Calculated properties

Formula & Space group & System & Method & Remark & Highest optical phonon frequency at Γ [cm^-1] & measured \\
\hline
ZnPo & P63mc & - & DFT-LDA & without LO-TO splitting & 174 & - \\
V2Ni5Pd5 & Pmmm, orthorhombic & - & PET-OMat-S (machine-learned potential) & without LO-TO splitting & 260 & - \\
Ca3Ag3SbP2 & P-6 & - & DFT (PBEsol) & without LO-TO splitting & 246 & - \\
ZrB12 & Fm-3m, cubic & +2.4% biaxial strain in the (111) plane, other dimensions held & HSE06 hybrid DFT & without LO-TO splitting & 1072 & unstrained ZrB12 (Fm-3m): highest zone-centre phonon 1090 cm⁻¹ (single crystal, polarised Raman scattering) \\
Zn2Si2P3Bi & C2, monoclinic & - & PET-OMat-S (machine-learned potential) & without LO-TO splitting & 445 & - \\
Eu3Zn6Al3SiGe2 & C2 & - & PET-OMat-S (machine-learned potential) & without LO-TO splitting & 336 & - \\
TaNbCo2Ag4 & P-4m2, tetragonal & - & PET-OMat-S (machine-learned potential) & without LO-TO splitting & 206 & - \\
Fe2Co4AlIn & P4/nmm & - & SevenNet-l3i5 (machine-learned potential) & without LO-TO splitting & 325 & - \\
LaMnP2 & R-3m, rhombohedral & - & PET-OMat-S (machine-learned potential) & without LO-TO splitting & 340 & - \\
Ag6SbPS6 & R3, rhombohedral & - & PET-OMAD-S (machine-learned potential) & without LO-TO splitting & 422 & - \\
Ru2PtNiAl4 & P4mm & - & DFT (PBEsol) & without LO-TO splitting & 382 & - \\
CaGdPTe & R3m, rhombohedral & - & SevenNet-0 (machine-learned potential) & without LO-TO splitting & 234 & - \\
Rb2CaF2I2 & I4/mmm, tetragonal & - & DFT (PBEsol) & without LO-TO splitting & 238 & - \\
In6As5Sb & P3m1, trigonal & - & GFN1-xTB (tight binding) & without LO-TO splitting & 238 & - \\
Au9InSn2 & P4/mmm, tetragonal & - & PET-OMat-S (machine-learned potential) & without LO-TO splitting & 120 & - \\
ScBi3Ru2O9 & C2/m, monoclinic & - & MACE-MPA-0 (machine-learned potential) & without LO-TO splitting & 621 & - \\